With DFT-PBEsol, we obtain for LaNi₄Al₂ (I4/mmm) a V/N of 14.2 Å³/atom.

With HSE12s, we obtain for B27 TiSi (+4.5% shear strain between [001] and [010]) a calculated band-gap energy of 0.00 eV. When unstrained TiSi (Pnma) is measured, the band gap is 0 eV (metallic, no gap).

Calculations on CsNa₂As (Fm3̄m) with GW (G0W0@HSE06) yield a calculated band-gap energy of 1.80 eV.

With r²SCAN+rVV10, we obtain for CdGeCl₄ (C2/m) a minimum optical phonon frequency ω_min at the Γ point (imaginary modes negative) of -72.30 1/cm.

With LDA (VWN), we obtain for MgTe (P3̄m1) a calculated band-gap energy of 1.72 eV. In the lab, MgTe (F-43m) shows a band gap of 3.6 eV.

With DFT (r2SCAN), we obtain for CuCd₂GaTe₄ (I4̄2m) an elastic stiffness c33 of 64.19 GPa, an elastic stiffness c44 of 25.49 GPa, a Voigt-Reuss-Hill Poisson ratio ν_VRH of 0.316, a polycrystalline longitudinal sound velocity of 3.499 km/s, a transverse wave speed c_T in a polycrystalline solid of 1.814 km/s and a Debye temperature from elastic constants of 192.1 K.

Calculations on SnPbGe₂ (Pmn2₁) with BEEF-vdW yield a DOS near E_F (about ±0.4 eV) of 0.139 states/eV per atom.

Calculations on L12 FePd₃ (-2.4% uniaxial strain along [110]) with DFT-PBEsol yield a calculated band-gap energy of 0.00 eV. As measured, unstrained FePd3 (Pm-3m) has a band gap of 0 eV (a metal, no gap).

Calculations on Cu₅Sn (Cmmm) (at 4 GPa) with GAM yield a DOS near E_F (about ±0.2 eV) of 0.275 states/eV per atom.

With DFT-PBEsol, we obtain for Cr₂VNb₂N₅ (P1) (remark: doubtful) a V/N of 9.3 Å³/atom.

With rVV10, we obtain for C₃H₉ClSi (P2₁/m) (+3% biaxial strain in the (100) plane, other dimensions held) (remark: doubtful) a reciprocal of the direction-averaged inverse hole effective mass of 2.155 m_e.

Calculations on A15 Cr₃Si (+3% biaxial strain in the (001) plane) with DFT (r2SCAN) yield a calculated band-gap energy of 0.00 eV. Measurements on unstrained Cr3Si (A15, Pm-3n) find a band gap of 0 eV (metallic, no gap).

Calculations on Ge2W2S3Se5 (P3m1) with r²SCAN+rVV10 yield a mass density of 6.705 g/cm3, an average nearest-neighbor distance of 2.479 Å, a unit cell dimension a of 3.443 Å, a lattice parameter c of 24.23 Å and a mean Ge-site bond distance (CN = 6) of 2.484 Å.

Calculations on C₂H₄P₄ (Cc) with HSE06+D3 (remark: without LO-TO splitting) yield a top zone-centre optical mode of 3131 1/cm.

With MACE-MPA-0 (machine-learned potential), we obtain for AgCu₂AsTe₃S (Cm) (remark: without LO-TO splitting) a top zone-centre optical mode of 251 1/cm.

Calculations on Sc₂NiGaO₆ (R3) with PBEsol+SOC yield a calculated band-gap energy of 0.00 eV.

Calculations on Mo₅Cu (C2/m) with hybrid DFT (HSE06) (remark: doubtful: it includes the strain energy of another functional's geometry) yield a ΔH_f of 0.39 eV atom⁻¹.

Calculations on Cu2ZnGeSe4 (C2) with DFT (r2SCAN) yield an energy relative to the ordered I4̄2m structure of -5.777 meV/atom.

With rMGGAC, we obtain for Mg₃Zn₃S₂Se₄ (P3m1) (at 4 GPa) a calculated band-gap energy of 3.41 eV.

Calculations on NbCo₃Ge₂ (P4/mmm) with DFT-PBEsol yield a V/N of 12.3 Å³/atom.

Calculations on Ag₂CdSiS₂Se₂ (C2) (+1.6% biaxial strain in the (001) plane) with DFT (r2SCAN) yield a conduction-band effective mass of 0.17 m_e.

Calculations on ordered Cs₀.₅Rb₀.₅HgSb₀.₅P₀.₅ (P3̄m1) with PET-OMat-S (machine-learned potential) yield an elastic stiffness c44 of 8.80 GPa, a Voigt-Reuss-Hill Poisson ratio ν_VRH of 0.251, a polycrystalline longitudinal sound velocity of 2.621 km/s, a transverse wave speed c_T in a polycrystalline solid of 1.512 km/s and a Debye temperature from elastic constants of 150.2 K.

Calculations on VFe₆Ir (P4/mmm) with DFT (r2SCAN) (remark: doubtful) yield a V/N of 12.4 Å³/atom.

Calculations on LaTlInSbSe₄ (P2/m) with DFT-PBEsol yield a V/N of 29.0 Å³/atom.

With DD-r²SCANH, we obtain for Na3InCl6 (R3) a calculated band-gap energy of 7.24 eV.

Calculations on LaGe (F4̄3m) with DFT (r2SCAN) yield a V/N of 39.4 Å³/atom. In the lab, LaGe (Cmcm) shows a volume of 26.46 Å³/atom (diffraction).

Calculations on ZnGa₃AsTe₄ (P1) with PET-OMAD-S (machine-learned potential) yield a bulk modulus K of 37 GPa.

Calculations on Hf₈Pt (I4/mmm) with DFT (r2SCAN) yield a ΔH_f of -0.12 eV atom⁻¹.

With DFT-PBEsol, we obtain for Zn₂CdS₃ (Cmc2₁) a calculated band-gap energy of 1.69 eV.

Calculations on Ta₂W₃Ti₂ (R3̄m) (on the lattice of Ta2W3Mo2) with HSEsol+SOC yield a DOS near E_F (about ±0.2 eV) of 0.904 states/eV per atom.

Calculations on La3CuSnSe7 (P63) (+2% biaxial strain in the (0001) plane) with PET-OMAD-S (machine-learned potential) yield a strain energy of 4.718 meV/atom and an average in-plane normal stress (+ tensile, − compressive) of 1.423 GPa.

Calculations on Fe₆Co₂Pt₃Ni (Amm2) (+2.25% biaxial strain in the (100) plane) with SevenNet-l3i5 (machine-learned potential) yield a V/N of 12.9 Å³/atom.